DFT results

formula & symmetry & case & functional & remark & result & measured \\
\hline
Pb$_{3}$Si & R3m, no. 160 & - & LAK & - & density of states within about 0.2 eV of the Fermi level 0.259 states/eV per atom & - \\
Ga$_{2}$AlAs$_{3}$ & P3m1, no. 156 & ε_[11$\bar{2}$0] = +2%, uniaxial & DFT-PBEsol & - & theoretical smallest direct gap 0.552 eV & - \\
GaAl$_{3}$P$_{2}$As$_{2}$ & Pm, no. 6 & under biaxial strain of +1% in the (001) plane & DFT-HSE06 & - & theoretical smallest direct gap 2.230 eV & - \\
InS & - & 2D sheet, +1.6% in-plane uniaxial strain perpendicular to the shortest lattice vector & DFT-r2SCAN & doubtful & hole mass (harmonic mean over directions) 3.046 m_e & - \\
layered Li$_{2}$MnO$_{3}$ & C2/m, no. 12 & ε_[010] = +0.8%, uniaxial & PBE+U & - & magnetic moment 0.00 μB/atom & - \\
RbNaCuBr$_{4}$ & I$\bar{4}$m2, no. 119 & - & DFT-PBEsol & doubtful & magnetic moment 0.06 μB/atom & - \\
MgPdTe$_{4}$ & P2$_{1}$/c, no. 14 & - & SevenNet-0 (machine-learned potential) & - & volume 27.1 Å³/atom & - \\
Mo$_{2}$Rh$_{3}$ & P$\bar{3}$m1, no. 164 & - & DFT-PBEsol & - & volume 14.3 Å³/atom & - \\
MnIrB2P2 & P1 & at 2 GPa & DFT-PBE & doubtful: the cells may differ in a second way, such as a distortion that only some of them made, so their differences needn't come from the stated change & density of states within about 0.2 eV of the Fermi level 0.149 states/eV per atom & - \\
Ti$_{3}$Co$_{3}$Ge$_{2}$Si & P$\bar{6}$2m, no. 189 & under biaxial strain of +0.5% in the (0001) plane & DFT-PBE & - & lattice constant a 6.195 Å; lattice constant c 3.669 Å; density 6.722 g/cm³; mean distance to the nearest neighbour 2.452 Å; shortest distance from Ti to its first shell of neighbours 2.608 Å; longest distance from Ti to its first shell of neighbours 3.210 Å & - \\
SrTl & Pm$\bar{3}$m, no. 221 & (001) plane strained biaxially by +2.4%, remaining dimensions unchanged & DFT-PBEsol & - & mean distance to the nearest neighbour 3.541 Å; shortest distance from Tl to its first shell of neighbours 3.541 Å; longest distance from Tl to its first shell of neighbours 3.541 Å & - \\
Fe$_{2}$CoNi & P2/m, no. 10 & ε_[010] = +2%, uniaxial & DFT-r2SCAN & - & density of states within about 0.2 eV of the Fermi level 0.671 states/eV per atom; mean Fermi velocity 3.806 10⁵ m/s; spin polarisation near the Fermi level -62.17 %; largest spin moment on one atom 2.800 μB & - \\
FeNbSe$_{4}$ & P$\bar{6}$m2, no. 187 & under biaxial strain of +1.2% in the (0001) plane & DFT-r2SCAN & - & density of states within about 0.2 eV of the Fermi level 0.630 states/eV per atom; spin polarisation near the Fermi level 5.63 %; largest spin moment on one atom 2.578 μB & - \\
LiBSe$_{2}$ & P3m1, no. 156 & under biaxial strain of -1.5% in the (0001) plane & DFT (LDA) & - & energy relative to the unstrained cell 3.866 meV/atom; mean in-plane stress, positive in tension -2.385 GPa & - \\
FeCoNi$_{2}$B$_{4}$ & Pmm2, no. 25 & shear strain of +4.5% between the [100] and [010] directions & rSCAN & - & magnetic moment 0.23 μB/atom & - \\
Mn$_{2}$AlB$_{2}$ MAB phase & Cmmm, no. 65 & ferromagnetic (001) planes stacked antiferromagnetically & DFT-PBE & - & volume 9.1 Å³/atom & Mn2AlB2 (Cmmm): volume = 9.35 Å³/atom (diffraction) \\
TiSnS$_{4}$ & Imma, no. 74 & - & PBE+rVV10L & doubtful: it includes the strain energy of another functional's geometry & formation energy -0.85 eV/atom & - \\
Ta$_{2}$NbMoCo$_{8}$ & P3m1, no. 156 & under biaxial strain of +2.4% in the (0001) plane & PET-OMat-S (machine-learned potential) & - & energy relative to the unstrained cell 16.81 meV/atom; mean in-plane stress, positive in tension 8.459 GPa & - \\
TiO2-II & Pbcn & +0.8% uniaxial strain along [001] & MACE-MPA-0 (machine-learned potential) & - & lowest optical phonon at the zone centre (negative if imaginary) 106.3 cm⁻¹ & - \\
wurtzite SiGe & - & under biaxial strain of +1.6% in the (10$\bar{1}$0) plane & GFN1-xTB (tight binding) & - & energy relative to the unstrained cell 5.364 meV/atom; mean in-plane stress, positive in tension 2.263 GPa & - \\
FeTaO$_{2}$Se$_{2}$ & P2/m, no. 10 & ε_[001] = +0.75%, uniaxial & DFT-PBEsol & - & density of states within about 0.4 eV of the Fermi level 0.521 states/eV per atom; largest spin moment on one atom 3.079 μB; energy relative to the unstrained cell 0.211 meV/atom; uniaxial stress, positive in tension 0.614 GPa & - \\
Fe7Mo & Im-3m & on the lattice of Fe7Co & DFT-PBEsol & - & mean distance to the nearest neighbour 2.419 Å; mean distance from the Mo site to its 8 nearest neighbours 2.419 Å & - \\
AlGaAs$_{2}$ & P3m1, no. 156 & - & DFT-PBEsol & without LO-TO splitting & highest zone-center phonon 354 cm-1 & - \\
TaVS$_{4}$ & P$\bar{6}$m2, no. 187 & - & PBE+D3(BJ) & - & formation energy -1.06 eV/atom & - \\
wolframite-type ScTaO$_{4}$ & - & - & DFT-PBE & - & formation energy -3.20 eV/atom & - \\
CoAuIn$_{2}$ & Cmmm, no. 65 & under biaxial strain of +3% in the (100) plane & PET-OMat-S (machine-learned potential) & - & volume 21.2 Å³/atom & - \\
Al$_{2}$PAs & P3m1, no. 156 & keeping the Ga$_{2}$PAs lattice & DFT-PBE & - & lowest optical phonon at the zone centre (negative if imaginary) 88.30 cm⁻¹; mean electronic relative permittivity 8.826; long-wavelength refractive index (mean over directions) 2.971 & - \\
Ni2SO & P4/mmm & - & PET-MAD-S 1.6 (machine-learned potential) & - & lowest optical phonon at the zone centre (negative if imaginary) 48.23 cm⁻¹ & - \\
ilmenite-type MgSnO3 & R-3 & - & r²SCAN+rVV10 & - & volume 11.2 Å³/atom & - \\
W$_{3}$MoO$_{12}$ & P4/mmm, no. 123 & under biaxial strain of +1.2% in the (110) plane & DFT-r2SCAN & - & energy relative to the unstrained cell 5.236 meV/atom; mean in-plane stress, positive in tension 5.228 GPa & - \\
HgZnSSe & P3m1, no. 156 & - & vdW-DF2 & without LO-TO splitting & highest zone-center phonon 259 cm-1 & - \\
TiTa$_{2}$Al$_{9}$ & Fmmm, no. 69 & under biaxial strain of +1.5% in the (001) plane & EAM (force field) & - & lowest optical phonon at the zone centre (negative if imaginary) -44.49 cm⁻¹ & - \\